## Pt2NiAl3 in P-4m2
PET-OMat-S (machine-learned potential) results
Voigt–Reuss–Hill shear modulus: 21.52 GPa
VRH Young's modulus: 61.28 GPa
elastic stiffness constant C11: 156.2 GPa
elastic stiffness constant C12: 114.7 GPa
elastic stiffness constant C13: 125.6 GPa
elastic stiffness constant C33: 164.8 GPa

## K2AlF6 in P-3m1, No. 164, at a pressure of 15 GPa
PET-MAD-S 1.6 (machine-learned potential) results
Voigt–Reuss–Hill shear modulus: 39.27 GPa
VRH Young's modulus: 105.0 GPa
elastic stiffness constant C11: 154.2 GPa
elastic stiffness constant C12: 79.71 GPa
elastic stiffness constant C13: 85.01 GPa
elastic stiffness constant C33: 159.3 GPa

## MoSTe in P63mc, No. 186
rev-vdW-DF2 results
Voigt–Reuss–Hill shear modulus: 38.25 GPa
VRH Young's modulus: 92.26 GPa
elastic stiffness constant C11: 170.9 GPa
elastic stiffness constant C12: 40.33 GPa
elastic stiffness constant C13: 13.73 GPa

## MgNb2B6 in P6/mmm
PET-MAD-S 1.6 (machine-learned potential) results
Voigt–Reuss–Hill shear modulus: 179.8 GPa
VRH Young's modulus: 409.2 GPa
elastic stiffness constant C11: 457.0 GPa
elastic stiffness constant C12: 48.06 GPa
elastic stiffness constant C13: 90.12 GPa
elastic stiffness constant C33: 332.1 GPa

## Hf2ZrPd4Ge2Si2 in Immm
PET-OMat-S (machine-learned potential) results
Voigt–Reuss–Hill shear modulus: 71.00 GPa
VRH Young's modulus: 185.1 GPa
Voigt-Reuss-Hill Poisson ratio ν_VRH: 0.303
polycrystalline longitudinal sound velocity: 5.073 km s⁻¹
isotropic aggregate VS: 2.696 km s⁻¹
ΘD (elastic): 351.5 K

## In3BAs4 in Cm, No. 8
r²SCAN results
Voigt–Reuss–Hill shear modulus: 30.74 GPa
VRH Young's modulus: 79.81 GPa
Voigt-Reuss-Hill Poisson ratio ν_VRH: 0.298
HV (empirical estimate): 4.642 GPa
polycrystalline longitudinal sound velocity: 4.372 km s⁻¹
isotropic aggregate VS: 2.345 km s⁻¹

## Mo3Ni2AgAl15 in Cm, No. 8
SevenNet-0 (machine-learned potential) results
Voigt–Reuss–Hill shear modulus: 18.04 GPa
VRH Young's modulus: 51.34 GPa
Voigt-Reuss-Hill Poisson ratio ν_VRH: 0.423
polycrystalline longitudinal sound velocity: 5.350 km s⁻¹
isotropic aggregate VS: 1.957 km s⁻¹
ΘD (elastic): 265.9 K

## CdGaAsSe in R3m, No. 160, constrained to the CdGaSbSe lattice
GGA-PBEsol results
Voigt–Reuss–Hill shear modulus: 24.36 GPa
VRH Young's modulus: 58.44 GPa
elastic stiffness constant C11: 64.26 GPa
elastic stiffness constant C12: 13.96 GPa
elastic stiffness constant C13: 13.64 GPa
elastic stiffness constant C33: 82.44 GPa

## NaCl-type SnSb
PET-MAD-S 1.6 (machine-learned potential) results
Voigt–Reuss–Hill shear modulus: 32.72 GPa
VRH Young's modulus: 82.37 GPa
Voigt-Reuss-Hill Poisson ratio ν_VRH: 0.259
polycrystalline longitudinal sound velocity: 3.803 km s⁻¹
isotropic aggregate VS: 2.169 km s⁻¹
ΘD (elastic): 234.4 K
expt.: SnSb (rhombohedral, incommensurately modulated superlattice, R-3m): Debye temperature = 208 K (calorimetric, specific heat)

## ZrS2O6 in P-3m1, No. 164, constrained to the ZrSe2O6 lattice
rev-vdW-DF2 results
Voigt–Reuss–Hill shear modulus: 21.66 GPa
VRH Young's modulus: 50.07 GPa
elastic stiffness constant C11: 140.7 GPa
elastic stiffness constant C12: 31.47 GPa
elastic stiffness constant C13: 2.54 GPa

## Hf4SnS9Se in P3m1
SevenNet-l3i5+D3(BJ) (machine-learned potential) results
Voigt–Reuss–Hill shear modulus: 26.48 GPa
VRH Young's modulus: 66.06 GPa
elastic stiffness constant C11: 130.8 GPa
elastic stiffness constant C12: 36.36 GPa
elastic stiffness constant C13: 15.63 GPa
elastic stiffness constant C33: 48.29 GPa

## CdAlPS in R3m, No. 160
PET-OMAD-S (machine-learned potential) results
Voigt–Reuss–Hill shear modulus: 29.60 GPa
VRH Young's modulus: 78.02 GPa
elastic stiffness constant C11: 113.1 GPa
elastic stiffness constant C12: 48.76 GPa
elastic stiffness constant C13: 46.10 GPa
elastic stiffness constant C33: 137.4 GPa

## Ti4FePd3 in P4/mmm, No. 123
EAM (force field) results
Voigt–Reuss–Hill shear modulus: 34.80 GPa
VRH Young's modulus: 95.45 GPa
elastic stiffness constant C11: 181.4 GPa
elastic stiffness constant C12: 76.31 GPa
elastic stiffness constant C13: 116.3 GPa
elastic stiffness constant C33: 133.6 GPa

## Ba2Cd2Sb2O in I4/mmm, No. 139
SevenNet-l3i5 (machine-learned potential) results
Voigt–Reuss–Hill shear modulus: 7.23 GPa
VRH Young's modulus: 20.35 GPa
elastic stiffness constant C11: 41.96 GPa
elastic stiffness constant C12: 39.30 GPa
elastic stiffness constant C13: 28.15 GPa
elastic stiffness constant C33: 51.65 GPa

## beta-SrGeP2O8
MACE-MPA-0 (machine-learned potential) results
Voigt–Reuss–Hill shear modulus: 51.92 GPa
VRH Young's modulus: 127.1 GPa
Voigt-Reuss-Hill Poisson ratio ν_VRH: 0.224
polycrystalline longitudinal sound velocity: 6.217 km s⁻¹
isotropic aggregate VS: 3.708 km s⁻¹
ΘD (elastic): 521.9 K

## Ba2Mg5Si3 in P4mm, No. 99
PET-MAD-S 1.6 (machine-learned potential) results
Voigt–Reuss–Hill shear modulus: 33.31 GPa
VRH Young's modulus: 78.56 GPa
elastic stiffness constant C11: 83.01 GPa
elastic stiffness constant C12: 16.29 GPa
elastic stiffness constant C13: 23.21 GPa
elastic stiffness constant C33: 76.01 GPa

## InGa3AsBi3 in Amm2
PET-OMat-S (machine-learned potential) results
Voigt–Reuss–Hill shear modulus: 19.44 GPa
VRH Young's modulus: 49.63 GPa
Voigt-Reuss-Hill Poisson ratio ν_VRH: 0.277
polycrystalline longitudinal sound velocity: 3.107 km s⁻¹
isotropic aggregate VS: 1.726 km s⁻¹
ΘD (elastic): 179.1 K

## LuF3 in P63/m, No. 176
GGA-PBEsol results
Voigt–Reuss–Hill shear modulus: 41.60 GPa
VRH Young's modulus: 106.7 GPa
elastic stiffness constant C11: 111.8 GPa
elastic stiffness constant C12: 56.00 GPa
elastic stiffness constant C13: 58.37 GPa

## Ag2MgSiSeTe3 in Cm, No. 8
r²SCAN results
Voigt–Reuss–Hill shear modulus: 14.50 GPa
VRH Young's modulus: 39.32 GPa
Voigt-Reuss-Hill Poisson ratio ν_VRH: 0.356
polycrystalline longitudinal sound velocity: 3.560 km s⁻¹
isotropic aggregate VS: 1.684 km s⁻¹

## ordered Ge1.5Si1.5N4 in P-6, No. 174
r²SCAN results
Voigt–Reuss–Hill shear modulus: 107.2 GPa
VRH Young's modulus: 276.9 GPa
elastic stiffness constant C11: 367.4 GPa
elastic stiffness constant C12: 177.9 GPa
elastic stiffness constant C13: 102.4 GPa

## Mo2TiZr2N5 in R3m, No. 160
MACE-MPA-0 (machine-learned potential) results
Voigt–Reuss–Hill shear modulus: 83.18 GPa
VRH Young's modulus: 222.3 GPa
elastic stiffness constant C11: 327.2 GPa
elastic stiffness constant C12: 171.7 GPa
elastic stiffness constant C13: 185.4 GPa
elastic stiffness constant C33: 299.2 GPa

## HfPdAu in I4mm, No. 107
PET-OMat-S (machine-learned potential) results
Voigt–Reuss–Hill shear modulus: 57.43 GPa
VRH Young's modulus: 153.7 GPa
elastic stiffness constant C11: 193.4 GPa
elastic stiffness constant C12: 154.7 GPa
elastic stiffness constant C13: 112.1 GPa
elastic stiffness constant C33: 282.6 GPa

## Eu2CdAsSb in Cmc21, No. 36
PET-OMat-S (machine-learned potential) results
Voigt–Reuss–Hill shear modulus: 20.37 GPa
VRH Young's modulus: 51.90 GPa
Voigt-Reuss-Hill Poisson ratio ν_VRH: 0.274
polycrystalline longitudinal sound velocity: 3.108 km s⁻¹
isotropic aggregate VS: 1.734 km s⁻¹
ΘD (elastic): 184.9 K

## Ag2Ga2SSe3 in P1, No. 1, P1 atomic arrangement with 58% mixed pairs
PET-OMat-S (machine-learned potential) results
Voigt–Reuss–Hill shear modulus: 15.64 GPa
VRH Young's modulus: 42.25 GPa
highest phonon frequency at q = 0 for the cell used in the calculation: 314.1 cm-1
ΔE relative to the C2 configuration: 60.70 meV per atom
Voigt-Reuss-Hill Poisson ratio ν_VRH: 0.350
polycrystalline longitudinal sound velocity: 3.628 km s⁻¹